Calculated properties

Within optPBE-vdW, a neutral H interstitial in Ti2RuAl3 [P63/mmc] (36-atom cell) is found to have a density of states within about 0.4 eV of the Fermi level of 0.909 states/eV per atom. Within r²SCAN, neutral interstitial aluminum (Alᵢ) in orthorhombic YPdAl (24-atom cell) is found to have a largest shift of a host atom of 0.725 Å. Within PBEsol, hexagonal TiVInC [P6₃mc, No. 186] is found to have a density of states within about 0.4 eV of the Fermi level of 0.555 states/eV per atom. Bromine replacing tellurium (BrTe) (site 3 of 3) in monoclinic La₆GeTe₅ [C2/m, No. 12] (1 in 15) was studied in r2SCAN+SOC, where its density of states within about 0.4 eV of the Fermi level equals 0.565 states/eV per atom. K2UBr6 [Fm-3m] was studied in PBEsol, where its largest spin moment on one atom equals 1.920 μB. The (11-20) surface of Zr3N2 [R3m] (4.8 Å film) was studied in HSE06, where its work function equals 3.17 eV. Within PBEsol+D3(BJ), a 2D sheet of rhombohedral SnS₂ [R-3m, No. 166] (1 layer) is found to have a calculated smallest direct gap of 1.848 eV. Experiment gives bulk SnS2 (P-3m1) a smallest direct gap of 2.88 eV (optical measurement). Within r²SCAN, tetragonal Sc₃PtNi₂ (1 1 0) [P4/mmm, No. 123] (9.0 Å film) is found to have a mean distance to the nearest neighbour of 2.611 Å, a distance between the film's outermost nuclei of 6.919 Å and a shortest distance between two atoms of 2.496 Å.